DFT results

| formula | symmetry | case | theory | energy of formation [eV/atom] | expt. |
|---|---|---|---|---|---|
| KNO3 | R3m | - | rev-vdW-DF2 | -1.1 | KNO3 (orthorhombic, Pnma): formation enthalpy -492.8 kJ/mol (298 K) |
| Cu2CdSnTe2Se2 | C2 | - | DFT-HSE06 | -0.4 | - |
| Pd2ZrP2 | P-3m1 | - | DFT-r2SCAN | -0.9 | - |
| TaCu3Te4 | P-43m | - | DFT-r2SCAN | -0.3 | - |
| MgZn2As2O8 | P21/c | - | DFT-r2SCAN | -1.8 | - |
| Cu3AsS4 | Pmn21 | - | r²SCAN+rVV10 | -0.3 | formation enthalpy -172.2 kJ/mol (powder, 298 K, EMF) |
| Na2Er2B2SeO10 | P21/c | - | DFT-r2SCAN | -2.5 | - |
| Pb3CaSe4 | Pm-3m | - | r²SCAN+rVV10 | -1.1 | - |
| AlGeO3 | P-31m | - | HSEsol | -2.4 | - |
| Ti8C2N3 | C2/m | - | DFT-r2SCAN | -1.3 | - |
| Sc2AsTe | R-3m | - | DFT-r2SCAN | -1.5 | - |
| Nb2W3 | I4/mmm | - | r²SCAN+rVV10 | -0.1 | - |
| HgAg2GeTe2Se2 | C2 | - | DFT-r2SCAN | -0.2 | - |
| Si(CN2)2 | Pn-3m | - | DFT-r2SCAN | -0.2 | - |
| delafossite AgLuO2 | - | - | r²SCANh | -2.5 | - |
| Sn2Te3 | Pnma | - | DFT-r2SCAN | -0.2 | - |
| Mg2SnSe4 | Pnma | - | r²SCAN+rVV10 | -1.0 | - |
| CdCu2GeSeS3 | Cm | - | DFT-r2SCAN | -0.5 | - |
| VGa2O4 | Imma | - | r²SCANh | -2.2 | - |
| MgO | Pm-3m | - | DFT-r2SCAN | -2.2 | MgO (Fm-3m): formation enthalpy -601.6 kJ/mol |
| MgSrK2Sb2 | Pmc21 | - | r²SCAN+rVV10 | -0.9 | - |
| CuBa2O2I | P21/m | - | DFT-HSE06 | -2.1 | - |
| Pb2Mg2AsP3 | C2 | - | r²SCAN+rVV10 | -0.2 | - |
| Zr5C4O | R-3m | - | DFT-r2SCAN | -1.4 | - |
| W2ZrO8 | C2/m | - | r²SCAN+rVV10 | -2.7 | - |
| ZrBa7N6 | Pbcn | - | DFT-r2SCAN | -0.9 | - |
| Sc6AsS5 | C2/m | - | DFT-r2SCAN | -2.0 | - |
| VNbSi4 | P2 | - | DFT-r2SCAN | -0.5 | - |
| FeSc6Te2 | P-62m | no spin | DFT-r2SCAN | -0.6 | - |
| langasite TaFe3Ba3Si2O14 | - | - | DFT-r2SCAN | -2.8 | - |
| CrIn3O6 | R-3 | - | r²SCAN+U | -2.0 | - |
| Rb5AgI4 | I4/mmm | - | r²SCAN+rVV10 | -1.3 | - |